Relaxed structures from a DFT study of Rh on W's site in WO3 (P21/c)

They can include metastable forms and reference structures, such as a clean host or a free molecule. Learned potentials proposed many of the starting structures, and made any amorphous part.

A periodic cell (O120RhW39, charge -1, atomic moments summing to 1.8 μB), relaxed in r2SCAN:
160
Lattice="5.0934 -10.3897 7.7434 -10.3788 -5.1948 -7.7494 5.4774 -10.3897 -7.7316" pbc="T T T"
Rh -3.617 -14.306 -13.668
O -3.684 -14.637 -11.68
O -1.037 -16.573 -11.564
O -6.326 -11.349 -11.554
W -3.738 -14.192 -9.962
O -2.584 -12.797 -9.955
O 0.008 -18.398 -9.897
O -2.586 -17.996 -9.935
W 1.545 -14.188 -9.941
O -5.264 -13.198 -9.946
O 0.017 -13.191 -9.909
O -2.224 -15.392 -9.451
W -1.058 -21.993 -9.39
O -2.22 -20.599 -9.426
W -1.06 -16.79 -9.413
O -4.813 -15.791 -9.438
O 0.463 -15.79 -9.439
W -6.35 -11.594 -9.415
W -1.06 -11.589 -9.407
O -4.826 -10.597 -9.425
O 0.466 -10.595 -9.401
O -7.51 -10.195 -9.421
O -2.224 -10.194 -9.445
O 1.512 -19.159 -7.777
O -3.771 -13.947 -7.831
O 1.52 -13.947 -7.796
O -3.793 -8.757 -7.805
O -1.132 -22.399 -7.681
O -1.121 -17.176 -7.7
O -6.415 -12.026 -7.712
O -1.157 -11.989 -7.701
O 4.152 -12.028 -7.701
O -6.417 -6.838 -7.714
W 1.45 -19.567 -6.067
O -2.663 -15.73 -6.063
O 5.215 -15.4 -6.051
W -3.834 -14.348 -6.118
W 1.504 -14.291 -6.068
O -5.377 -10.186 -6.07
O 5.191 -10.234 -6.054
W 1.445 -9.163 -6.072
W -3.9 -9.106 -6.08
O -7.96 -5.47 -6.055
O -5.334 -4.997 -6.062
O 2.607 -20.971 -6.032
O -0.072 -20.57 -6.046
O 2.616 -15.753 -6.033
O -0.044 -15.357 -6.023
O 2.589 -10.568 -6.037
O -2.687 -10.519 -6.016
O -0.09 -10.157 -6.044
O -2.311 -18.32 -5.574
O 0.37 -17.967 -5.557
O -2.353 -13.14 -5.564
O 2.946 -13.143 -5.58
O -4.928 -12.776 -5.59
O 0.319 -12.754 -5.583
O -4.942 -7.58 -5.604
O 0.349 -7.571 -5.559
W -6.561 -6.54 -5.559
O 3.028 -23.579 -5.53
O 0.32 -23.17 -5.531
W -1.165 -22.158 -5.524
O 2.96 -18.368 -5.54
W 4.109 -16.955 -5.52
W -1.123 -16.917 -5.534
O 5.635 -12.832 -5.537
W -6.457 -11.77 -5.537
W -1.202 -11.726 -5.529
W 4.194 -11.683 -5.543
O -7.591 -8.056 -5.537
O 2.932 -7.96 -5.543
O -2.337 -7.937 -5.547
W -1.167 -6.555 -5.522
O 1.399 -19.802 -3.909
O -3.887 -14.607 -3.928
O 1.412 -14.578 -3.902
O 6.683 -14.639 -3.892
O -3.908 -9.397 -3.911
O 1.394 -9.409 -3.908
O -3.88 -4.207 -3.918
O 4.097 -21.745 -3.809
O 4.074 -16.553 -3.807
O -1.209 -16.534 -3.816
O -6.483 -11.382 -3.82
O -1.231 -11.364 -3.804
O 4.091 -11.367 -3.81
O -1.209 -6.152 -3.807
W 1.352 -19.386 -2.201
W 6.635 -19.386 -2.192
O -0.184 -18.389 -2.191
O 5.106 -18.388 -2.165
O -2.78 -17.984 -2.189
O 2.502 -17.985 -2.183
O 7.8 -17.997 -2.177
W -3.926 -14.229 -2.227
W 1.354 -14.181 -2.194
W 6.637 -14.198 -2.192
O -0.183 -13.193 -2.169
O 5.107 -13.202 -2.172
O 2.507 -12.784 -2.174
W -3.936 -8.996 -2.204
W 1.35 -8.996 -2.201
O -0.178 -7.997 -2.17
O -2.781 -7.598 -2.189
O 2.505 -7.599 -2.188
W 1.357 -3.801 -2.201
O -0.172 -2.803 -2.179
O -2.772 -2.399 -2.205
O -5.449 -13.218 -2.13
O -2.788 -12.814 -2.147
O 8.159 -20.589 -1.678
W -1.246 -16.799 -1.669
W 4.027 -16.787 -1.651
O -5.004 -15.79 -1.654
O 0.266 -15.787 -1.674
O 5.553 -15.794 -1.658
O -2.424 -15.394 -1.67
O 2.867 -15.39 -1.683
W -1.256 -11.597 -1.657
W 4.037 -11.592 -1.667
O -5.013 -10.606 -1.679
O 0.267 -10.597 -1.676
O -2.42 -10.202 -1.69
O 2.874 -10.195 -1.695
W -1.256 -6.396 -1.66
O 0.269 -5.397 -1.671
O -2.417 -4.998 -1.689
O 6.602 -19.149 -0.042
O 1.319 -13.947 -0.046
O 6.61 -13.946 -0.047
O 3.977 -11.995 0.044
O 1.32 -8.761 -0.045
O -1.33 -6.815 0.045
O 1.322 -3.57 -0.037
O 3.958 -17.195 0.056
O -3.943 -13.962 0.071
O -1.316 -12.004 0.053
O 2.44 -15.736 1.696
O 7.711 -15.745 1.696
O 5.041 -15.353 1.703
W 1.243 -14.36 1.664
W 6.562 -14.339 1.669
O 2.418 -10.564 1.697
O -0.268 -10.178 1.682
O 5.027 -10.163 1.668
W 1.251 -9.165 1.666
O 2.401 -5.42 1.692
W 1.256 -3.986 1.671
O 2.795 -13.156 2.199
O 0.206 -12.76 2.177
O 5.471 -12.751 2.181
W -1.343 -11.775 2.209
W 3.937 -11.759 2.213
O 2.774 -7.988 2.201
O 0.161 -7.586 2.178
O 6.511 -14.595 3.835
O 1.204 -9.414 3.833
O 3.906 -11.336 3.924
W 3.836 -11.601 6.076

A periodic cell (O120RhW39, charge +1, atomic moments summing to 1.8 μB), relaxed in r2SCAN with forces of up to 0.13 eV/Å left:
160
Lattice="5.0934 -10.3897 7.7434 -10.3788 -5.1948 -7.7494 5.4774 -10.3897 -7.7316" pbc="T T T"
Rh -3.652 -14.306 -13.666
O -3.697 -14.67 -11.684
O -0.994 -16.541 -11.552
O -6.325 -11.341 -11.556
W -3.735 -14.209 -9.961
O -2.577 -12.824 -9.958
O 0.025 -18.395 -9.91
O -2.575 -18.003 -9.928
W 1.551 -14.204 -9.944
O -5.254 -13.2 -9.939
O 0.023 -13.201 -9.913
W -1.054 -21.997 -9.39
O -2.229 -20.611 -9.444
W -1.052 -16.803 -9.39
O -4.831 -15.797 -9.425
O 0.46 -15.792 -9.399
O -2.231 -15.415 -9.441
W -6.348 -11.598 -9.408
W -1.051 -11.607 -9.403
O -4.831 -10.597 -9.419
O -7.519 -10.211 -9.431
O -2.233 -10.223 -9.434
O 1.521 -19.16 -7.776
O -3.769 -13.971 -7.82
O 1.52 -13.966 -7.778
O -3.76 -8.769 -7.781
O -1.13 -22.398 -7.68
O -1.133 -17.214 -7.685
O -6.418 -12.015 -7.701
O -1.125 -12.028 -7.697
O 4.13 -12.024 -7.677
O -6.372 -6.842 -7.688
O -7.952 -5.406 -6.185
O -0.081 -20.563 -6.055
W 1.442 -19.565 -6.07
O -2.68 -15.772 -6.059
O -0.086 -15.384 -6.071
W -3.845 -14.378 -6.111
W 1.43 -14.399 -6.077
O -2.652 -10.585 -6.061
O -5.343 -10.188 -6.063
O -0.043 -10.204 -6.058
O 5.236 -10.174 -6.12
W -3.817 -9.205 -6.08
W 1.439 -9.156 -6.071
O 2.599 -20.976 -6.035
O 2.608 -15.781 -6.046
O 5.213 -15.359 -6.043
O 2.655 -10.55 -6.038
O 0.361 -17.971 -5.554
O -2.313 -13.189 -5.563
O -4.914 -12.786 -5.59
O 0.383 -12.789 -5.558
O 5.662 -12.72 -5.586
O -7.622 -7.905 -5.56
O 0.366 -7.582 -5.566
O 2.994 -23.586 -5.514
O 0.357 -23.14 -5.512
W -1.173 -22.15 -5.521
O -2.326 -18.376 -5.542
O 2.971 -18.373 -5.537
W -1.176 -16.983 -5.521
W 4.122 -16.975 -5.523
O 2.973 -13.203 -5.505
W -6.444 -11.782 -5.539
W -1.152 -11.802 -5.532
W 4.074 -11.796 -5.518
O -2.31 -7.984 -5.546
O 2.967 -7.974 -5.537
O -4.885 -7.588 -5.527
W -6.377 -6.583 -5.52
W -1.171 -6.578 -5.531
O 1.398 -19.807 -3.912
O -3.893 -14.631 -3.935
O 1.392 -14.627 -3.919
O 6.678 -14.579 -3.916
O -3.875 -9.43 -3.92
O 1.4 -9.421 -3.915
O -3.896 -4.228 -3.921
O 4.084 -21.749 -3.814
O -1.224 -16.554 -3.818
O 4.078 -16.561 -3.816
O -6.467 -11.393 -3.825
O -1.21 -11.391 -3.825
O 4.076 -11.361 -3.815
O -1.207 -6.171 -3.825
W 1.362 -19.398 -2.205
W 6.643 -19.393 -2.205
O -0.169 -18.389 -2.172
O 5.117 -18.392 -2.165
O -2.77 -18 -2.188
O 2.519 -18.008 -2.188
O 7.81 -18.01 -2.184
W -3.921 -14.235 -2.236
W 1.357 -14.204 -2.214
W 6.644 -14.194 -2.201
O -0.172 -13.204 -2.172
O 5.113 -13.198 -2.159
O -2.774 -12.834 -2.176
O 2.513 -12.813 -2.194
W -3.923 -9.01 -2.213
W 1.356 -9.007 -2.207
O -0.172 -8.005 -2.174
O -2.767 -7.62 -2.192
O 2.516 -7.62 -2.187
W 1.355 -3.807 -2.205
O -0.172 -2.801 -2.167
O -2.768 -2.421 -2.197
O -5.439 -13.218 -2.129
O 5.551 -20.988 -1.667
O 8.146 -20.607 -1.682
W 4.037 -16.797 -1.653
O 0.255 -15.788 -1.676
O 5.55 -15.791 -1.675
O 2.858 -15.412 -1.687
W -1.251 -11.613 -1.656
O -5.018 -10.602 -1.676
O 0.259 -10.605 -1.676
O -2.425 -10.225 -1.697
O 2.858 -10.218 -1.685
W -1.247 -6.412 -1.656
O 0.264 -5.402 -1.678
O -2.423 -5.024 -1.696
W -1.244 -16.812 -1.648
O -5.02 -15.787 -1.638
O -2.441 -15.412 -1.641
W 4.031 -11.606 -1.649
O 6.611 -19.154 -0.036
O 1.321 -13.96 -0.039
O 6.608 -13.965 -0.037
O 1.315 -8.776 -0.044
O 1.322 -3.572 -0.047
O 3.963 -17.206 0.055
O -3.933 -13.902 0.068
O -1.325 -12.023 0.053
O 3.957 -12.017 0.058
O -1.318 -6.819 0.051
O 2.391 -15.775 1.705
O 7.687 -15.775 1.706
O -0.315 -15.351 1.667
O 5 -15.37 1.681
W 1.249 -14.356 1.667
W 6.524 -14.375 1.669
O 2.419 -10.57 1.704
O -0.275 -10.186 1.681
O 5.018 -10.185 1.669
W 1.245 -9.18 1.663
O 2.441 -5.335 1.718
W 1.246 -3.964 1.664
O 2.767 -13.175 2.196
O 0.176 -12.774 2.175
O 5.454 -12.777 2.18
W -1.363 -11.774 2.208
W 3.927 -11.774 2.217
O 2.766 -7.966 2.186
O 0.175 -7.58 2.174
O 6.484 -14.608 3.83
O 1.202 -9.415 3.82
O 3.897 -11.363 3.925
W 3.837 -11.607 6.094

A periodic cell (O120RhW39, charge +3, atomic moments summing to 3.6 μB), relaxed in r2SCAN with forces of up to 0.12 eV/Å left:
160
Lattice="5.0934 -10.3897 7.7434 -10.3788 -5.1948 -7.7494 5.4774 -10.3897 -7.7316" pbc="T T T"
Rh -3.792 -14.111 -13.755
O -2.683 -15.801 -13.337
O -3.22 -15.391 -12.213
O -6.336 -11.364 -11.593
W 1.558 -14.217 -9.95
O 0.037 -18.419 -9.862
O -2.578 -18.011 -9.941
O -5.213 -13.259 -9.888
O 0.028 -13.226 -9.918
O -2.589 -12.871 -9.914
O -4.778 -15.784 -9.492
O -2.25 -15.419 -9.5
O -4.812 -10.63 -9.453
O -2.225 -10.256 -9.467
W -1.084 -21.969 -9.403
O -2.233 -20.587 -9.401
W -1.044 -16.83 -9.41
O 0.449 -15.8 -9.402
W -6.334 -11.617 -9.408
W -1.04 -11.631 -9.402
O -7.498 -10.235 -9.448
W -3.724 -14.141 -9.303
O 1.553 -19.215 -7.783
O 1.527 -13.996 -7.774
O -3.705 -8.85 -7.772
O -1.104 -22.412 -7.688
O -1.164 -17.184 -7.695
O -1.103 -12.056 -7.692
O -6.376 -12.024 -7.698
O 4.151 -12.019 -7.678
O -3.729 -13.852 -7.582
O -6.466 -6.733 -7.627
O 5.162 -10.016 -6.171
O -0.082 -20.579 -6.071
W 1.46 -19.606 -6.074
O -0.097 -15.394 -6.063
W 1.418 -14.421 -6.077
O -2.641 -10.698 -6.055
O 2.637 -10.612 -6.064
O -5.325 -10.205 -6.052
O -0.047 -10.207 -6.077
W -3.755 -9.296 -6.077
W 1.457 -9.203 -6.091
O -5.429 -5.006 -6.051
O 2.609 -21.007 -6.02
O -2.702 -15.803 -5.964
O 2.6 -15.815 -6.046
O 5.218 -15.369 -6.046
O 2.963 -23.611 -5.597
W -1.371 -22.033 -5.579
O -2.306 -18.421 -5.576
O 2.994 -18.4 -5.551
O 0.387 -17.983 -5.603
W -3.857 -14.463 -5.597
O 0.451 -12.794 -5.558
O 5.706 -12.713 -5.622
W 4.086 -11.846 -5.563
O -2.233 -8.074 -5.56
O -7.524 -8 -5.592
O 3.029 -8.023 -5.567
O 0.428 -7.579 -5.581
O 0.427 -23.007 -5.504
W -1.153 -17.029 -5.526
W 4.094 -16.967 -5.534
O 3.026 -13.261 -5.503
O -2.249 -13.234 -5.453
O -4.902 -12.778 -5.471
W -6.447 -11.786 -5.532
W -1.106 -11.837 -5.52
O -4.753 -7.625 -5.534
W -6.259 -6.715 -5.529
W -1.138 -6.638 -5.541
O 1.374 -19.777 -3.92
O 1.406 -14.643 -3.914
O 6.701 -14.591 -3.934
O 4.113 -11.35 -3.87
O -3.857 -9.454 -3.919
O 1.411 -9.428 -3.939
O -3.884 -4.243 -3.929
O 4.077 -21.83 -3.834
O -1.188 -16.636 -3.812
O 4.076 -16.578 -3.827
O -3.894 -14.695 -3.809
O -6.54 -11.358 -3.829
O -1.126 -11.37 -3.828
O -6.373 -6.27 -3.827
O -1.196 -6.214 -3.839
W 1.366 -19.408 -2.2
W 6.646 -19.398 -2.21
O 5.116 -18.407 -2.169
O -2.752 -18.013 -2.162
O 2.526 -18.018 -2.174
O 7.798 -18.001 -2.179
W 1.377 -14.22 -2.209
W 6.628 -14.195 -2.225
O -5.467 -13.197 -2.213
O -0.157 -13.219 -2.173
O 5.109 -13.196 -2.201
O -2.761 -12.794 -2.25
O 2.528 -12.809 -2.19
W -3.9 -9.031 -2.21
W 1.369 -9.003 -2.236
O -0.158 -8.018 -2.189
O -2.759 -7.633 -2.195
O 2.542 -7.629 -2.205
W 1.359 -3.812 -2.206
O -0.155 -2.796 -2.175
O -2.762 -2.438 -2.188
O -0.162 -18.41 -2.069
W -3.938 -14.111 -1.934
O 5.553 -21.009 -1.688
O 8.152 -20.613 -1.696
W 4.047 -16.812 -1.654
O 0.266 -15.809 -1.678
O 5.561 -15.8 -1.701
O -2.409 -15.403 -1.696
O 2.874 -15.42 -1.692
W -1.197 -11.606 -1.677
W 4.039 -11.597 -1.69
O -5.017 -10.624 -1.701
O 0.311 -10.609 -1.662
O -2.39 -10.232 -1.716
O 2.893 -10.204 -1.718
W -1.239 -6.418 -1.668
O 0.274 -5.408 -1.702
O -2.419 -5.042 -1.706
W -1.254 -16.798 -1.635
O -5.026 -15.782 -1.636
O 6.626 -19.18 -0.051
O -3.944 -13.776 -0.101
O 1.315 -8.771 -0.05
O 1.333 -3.595 -0.058
O 1.318 -14.021 -0.034
O 6.558 -13.943 -0.044
O -1.32 -12.032 0.027
O 3.997 -11.965 0.026
O -1.299 -6.827 0.04
O 3.987 -17.21 0.057
O 2.384 -15.839 1.71
O 7.615 -15.778 1.711
O 4.985 -15.359 1.691
W 1.246 -14.437 1.668
W 6.399 -14.236 1.674
O 2.391 -10.586 1.694
O -0.27 -10.198 1.682
O 5.012 -10.159 1.749
W 1.205 -9.116 1.66
O 2.432 -5.381 1.689
W 1.26 -3.992 1.651
O 2.776 -13.215 2.171
O 0.175 -12.819 2.153
O 5.441 -12.721 2.153
W -1.332 -11.801 2.183
W 3.796 -11.731 2.194
O 2.791 -8.002 2.169
O 0.193 -7.572 2.16
O 6.492 -14.581 3.819
O 1.212 -9.416 3.812
O 3.85 -11.378 3.909
W 3.846 -11.605 6.083

A periodic cell (O120RhW39, charge -2, atomic moments summing to 0.9 μB), relaxed in r2SCAN:
160
Lattice="5.0934 -10.3897 7.7434 -10.3788 -5.1948 -7.7494 5.4774 -10.3897 -7.7316" pbc="T T T"
Rh -3.609 -14.289 -13.69
O -3.678 -14.584 -11.673
O -1.033 -16.57 -11.578
O -6.307 -11.365 -11.559
W -3.736 -14.198 -9.956
O 0.009 -18.404 -9.909
O -2.595 -17.983 -9.95
W 1.543 -14.191 -9.945
O -5.271 -13.206 -9.914
O 0.009 -13.205 -9.913
O -2.592 -12.788 -9.916
O 0.472 -15.803 -9.452
O -2.213 -15.383 -9.456
W -1.062 -21.983 -9.41
O -2.22 -20.573 -9.449
W -1.058 -16.791 -9.433
O -4.805 -15.8 -9.449
W -6.34 -11.594 -9.423
W -1.061 -11.591 -9.408
O -4.81 -10.603 -9.433
O -7.501 -10.192 -9.436
O -2.208 -10.186 -9.447
O 1.521 -19.155 -7.788
O -3.771 -13.975 -7.773
O 1.514 -13.961 -7.803
O -3.775 -8.759 -7.812
O -1.156 -22.367 -7.701
O -1.123 -17.172 -7.718
O -6.409 -12.013 -7.714
O -1.147 -11.986 -7.699
O 4.137 -12.033 -7.698
O -6.388 -6.849 -7.716
O -0.07 -20.555 -6.052
W 1.462 -19.559 -6.076
O 5.214 -15.4 -6.066
W -3.828 -14.349 -6.053
W 1.513 -14.275 -6.069
O -5.358 -10.191 -6.081
W 1.459 -9.154 -6.079
W -3.897 -9.086 -6.083
O -7.928 -5.455 -6.085
O -5.315 -5.007 -6.067
O 2.614 -20.968 -6.044
O 2.605 -15.768 -6.037
O -2.67 -15.745 -6.012
O -0.054 -15.364 -6.023
O 2.591 -10.577 -6.046
O -2.67 -10.528 -6.012
O -0.073 -10.155 -6.039
O 5.213 -10.242 -6.04
O 3.027 -23.563 -5.574
O 0.319 -23.151 -5.602
O 2.975 -18.375 -5.551
O -2.3 -18.327 -5.59
O 0.385 -17.968 -5.572
O 2.943 -13.161 -5.589
O -4.929 -12.767 -5.56
O 0.317 -12.761 -5.598
O 5.631 -12.836 -5.553
W 4.202 -11.66 -5.558
O -7.591 -8.052 -5.554
O 2.946 -7.967 -5.565
O -2.309 -7.946 -5.561
O -4.918 -7.593 -5.604
O 0.366 -7.564 -5.572
W -6.575 -6.521 -5.584
W -1.148 -22.152 -5.541
W -1.106 -16.908 -5.539
W 4.109 -16.944 -5.534
O -2.343 -13.143 -5.535
W -6.454 -11.757 -5.546
W -1.208 -11.711 -5.53
W -1.152 -6.55 -5.534
O 1.416 -19.803 -3.918
O 1.409 -14.581 -3.906
O 6.679 -14.631 -3.908
O -3.889 -9.405 -3.916
O 1.408 -9.4 -3.917
O -3.874 -4.21 -3.925
O 4.089 -21.758 -3.811
O -1.18 -16.56 -3.815
O 4.077 -16.554 -3.818
O -3.876 -14.579 -3.837
O -1.21 -11.353 -3.804
O 4.084 -11.37 -3.818
O -6.501 -11.349 -3.835
O -1.199 -6.156 -3.816
W 1.356 -19.385 -2.209
W 6.637 -19.387 -2.197
O -0.177 -18.407 -2.2
O 5.1 -18.399 -2.172
O -2.777 -17.981 -2.191
O 2.504 -17.978 -2.19
O 7.779 -17.978 -2.184
W 1.353 -14.187 -2.198
W 6.64 -14.197 -2.205
O -5.49 -13.194 -2.16
O -0.182 -13.198 -2.169
O 5.1 -13.207 -2.174
O 2.504 -12.782 -2.173
W -3.93 -8.997 -2.212
W 1.356 -8.995 -2.209
O -0.18 -8.006 -2.18
O -2.783 -7.592 -2.201
O 2.504 -7.592 -2.187
W 1.362 -3.798 -2.205
O -0.178 -2.812 -2.181
O -2.785 -2.401 -2.204
W -3.939 -14.178 -2.11
O -2.776 -12.775 -2.13
O 5.566 -20.993 -1.674
O 8.16 -20.585 -1.686
W -1.239 -16.789 -1.674
W 4.034 -16.788 -1.663
O -5.017 -15.803 -1.654
O 0.295 -15.801 -1.681
O 5.564 -15.801 -1.679
O -2.384 -15.397 -1.685
O 2.884 -15.383 -1.694
W -1.246 -11.587 -1.664
W 4.038 -11.596 -1.675
O -5.009 -10.602 -1.691
O 0.291 -10.598 -1.693
O -2.399 -10.183 -1.69
O 2.886 -10.188 -1.704
W -1.251 -6.397 -1.673
O 0.278 -5.406 -1.684
O -2.408 -4.999 -1.699
O 6.602 -19.152 -0.053
O 1.328 -13.952 -0.052
O 6.61 -13.944 -0.058
O 1.322 -8.765 -0.053
O 1.319 -3.571 -0.053
O 3.971 -17.19 0.046
O -3.968 -13.939 -0.044
O -1.283 -11.98 0.05
O 3.982 -11.98 0.042
O -1.328 -6.818 0.032
O 2.451 -15.741 1.692
O 7.706 -15.746 1.694
O 5.047 -15.347 1.7
W 1.255 -14.359 1.662
W 6.576 -14.331 1.661
O 2.418 -10.563 1.698
O -0.263 -10.169 1.69
O 5.021 -10.157 1.724
W 1.255 -9.157 1.663
O 2.403 -5.411 1.678
W 1.257 -3.976 1.659
O 2.8 -13.162 2.188
O 0.212 -12.766 2.172
O 5.471 -12.747 2.177
W -1.341 -11.775 2.201
W 3.939 -11.756 2.216
O 2.778 -7.98 2.191
O 0.165 -7.579 2.164
O 6.514 -14.587 3.829
O 1.211 -9.406 3.825
O 3.889 -11.357 3.931
W 3.839 -11.601 6.076

A periodic cell (O120RhW39, atomic moments summing to 2.7 μB), relaxed in r2SCAN:
160
Lattice="5.0934 -10.3897 7.7434 -10.3788 -5.1948 -7.7494 5.4774 -10.3897 -7.7316" pbc="T T T"
Rh -3.643 -14.368 -13.695
O -3.709 -14.669 -11.681
O -1.018 -16.558 -11.562
O -6.302 -11.364 -11.56
W -3.74 -14.208 -9.968
O -2.582 -12.818 -9.962
O 0.019 -18.395 -9.903
O -2.578 -18.002 -9.935
W 1.551 -14.2 -9.945
O -5.261 -13.206 -9.941
O 0.024 -13.201 -9.912
O -2.225 -15.406 -9.45
W -1.053 -21.999 -9.398
O -2.221 -20.607 -9.45
W -1.056 -16.797 -9.404
O -4.82 -15.8 -9.421
O 0.464 -15.793 -9.419
W -6.345 -11.6 -9.419
W -1.059 -11.604 -9.414
O -4.824 -10.6 -9.425
O -7.51 -10.206 -9.441
O -2.229 -10.21 -9.448
O 1.521 -19.162 -7.782
O -3.769 -13.973 -7.828
O 1.528 -13.957 -7.783
O -3.779 -8.764 -7.793
O -1.133 -22.398 -7.689
O -1.132 -17.195 -7.694
O -6.416 -12.02 -7.711
O -1.147 -12.011 -7.706
O 4.145 -12.026 -7.689
O -6.413 -6.833 -7.705
O -0.073 -20.571 -6.058
W 1.45 -19.574 -6.074
O -2.67 -15.758 -6.06
O -0.063 -15.373 -6.054
W -3.839 -14.372 -6.116
W 1.453 -14.359 -6.073
O -5.369 -10.182 -6.069
O -0.071 -10.186 -6.06
O 5.181 -10.169 -6.12
W -3.863 -9.16 -6.082
W 1.445 -9.172 -6.077
O -7.99 -5.452 -6.076
O -5.366 -4.982 -6.07
O 2.606 -20.977 -6.037
O 2.619 -15.758 -6.034
O 5.21 -15.369 -6.046
O -2.677 -10.552 -6.035
O 2.618 -10.566 -6.038
O -2.319 -18.358 -5.555
O 0.365 -17.972 -5.565
O -2.332 -13.168 -5.574
O -4.917 -12.783 -5.599
O 0.354 -12.774 -5.575
O 5.67 -12.757 -5.572
O -4.932 -7.575 -5.577
O 0.359 -7.584 -5.566
O 3.007 -23.604 -5.54
O 0.356 -23.169 -5.547
W -1.151 -22.173 -5.53
O 2.965 -18.367 -5.544
W -1.156 -16.968 -5.533
W 4.123 -16.969 -5.524
O 2.973 -13.158 -5.535
W -6.448 -11.787 -5.545
W -1.177 -11.769 -5.538
W 4.139 -11.757 -5.528
O -7.591 -8.008 -5.546
O -2.331 -7.963 -5.548
O 2.959 -7.975 -5.547
W -6.483 -6.565 -5.545
W -1.167 -6.577 -5.529
O 1.397 -19.803 -3.917
O -3.892 -14.616 -3.933
O 1.407 -14.602 -3.914
O 6.676 -14.607 -3.909
O -3.899 -9.408 -3.92
O 1.396 -9.417 -3.916
O -3.884 -4.221 -3.921
O 4.076 -21.766 -3.817
O -1.211 -16.552 -3.824
O 4.083 -16.562 -3.814
O -6.472 -11.395 -3.831
O -1.224 -11.386 -3.823
O 4.105 -11.357 -3.815
O -1.203 -6.166 -3.819
W 1.359 -19.395 -2.208
W 6.64 -19.392 -2.201
O -0.175 -18.391 -2.181
O 5.114 -18.393 -2.167
O -2.773 -17.995 -2.198
O 2.513 -17.999 -2.188
O 7.806 -18.006 -2.183
W -3.923 -14.231 -2.229
W 1.357 -14.195 -2.205
W 6.644 -14.199 -2.198
O -0.175 -13.202 -2.176
O 5.113 -13.202 -2.161
O -2.779 -12.823 -2.167
O 2.514 -12.8 -2.188
W -3.928 -9.003 -2.211
W 1.355 -9.006 -2.208
O -0.172 -8.005 -2.172
O -2.77 -7.61 -2.194
O 2.512 -7.612 -2.191
W 1.358 -3.807 -2.208
O -0.17 -2.807 -2.17
O -2.766 -2.413 -2.2
O -5.445 -13.218 -2.139
O 5.553 -20.991 -1.674
O 8.154 -20.601 -1.683
W -1.245 -16.807 -1.664
W 4.034 -16.795 -1.654
O -5.01 -15.791 -1.651
O 0.264 -15.79 -1.675
O 5.554 -15.795 -1.667
O -2.428 -15.406 -1.674
O 2.866 -15.403 -1.69
W -1.254 -11.608 -1.663
W 4.037 -11.603 -1.655
O -5.014 -10.604 -1.683
O 0.266 -10.607 -1.686
O -2.42 -10.215 -1.702
O 2.869 -10.21 -1.694
W -1.248 -6.407 -1.661
O 0.271 -5.403 -1.676
O -2.416 -5.014 -1.696
O 6.608 -19.16 -0.042
O 1.324 -13.957 -0.048
O 6.621 -13.969 -0.044
O -1.319 -12.015 0.047
O 1.317 -8.782 -0.047
O -1.321 -6.815 0.047
O 1.333 -3.577 -0.043
O 3.96 -17.208 0.052
O -3.938 -13.94 0.051
O 3.963 -12.01 0.053
O 2.419 -15.76 1.696
O 7.704 -15.766 1.708
O 5.019 -15.374 1.681
W 1.247 -14.368 1.66
W 6.543 -14.376 1.666
O 2.42 -10.576 1.703
O -0.27 -10.192 1.684
O 5.024 -10.182 1.668
W 1.247 -9.187 1.663
O 2.412 -5.395 1.699
W 1.261 -3.986 1.664
O 2.782 -13.172 2.199
O 0.192 -12.771 2.175
O 5.463 -12.775 2.173
W -1.36 -11.798 2.203
W 3.935 -11.778 2.214
O 2.775 -7.987 2.188
O 0.174 -7.582 2.169
O 6.491 -14.607 3.827
O 1.204 -9.415 3.823
O 3.907 -11.36 3.924
W 3.838 -11.605 6.084
